First-principles data

Task: estimate the hybrid DFT (HSE06) result for Ga4V2O11 (#198).
Answer: theoretical electronic band gap 4.28 eV

Q: What does G0W0 with spin-orbit coupling give for BaSr2O2(O2) (#139)?
A: The theoretical electronic band gap is 4.24 eV.

Task: estimate the HSE06+D3 result for γ-gallium selenide (#160).
Answer: theoretical electronic band gap 1.74 eV
Experiment gives GaSe (R3m) a band gap of 2.0 eV.

Task: estimate the hybrid DFT (HSE06) result for LiSc3As2TeS (#11).
Answer: theoretical electronic band gap 0.00 eV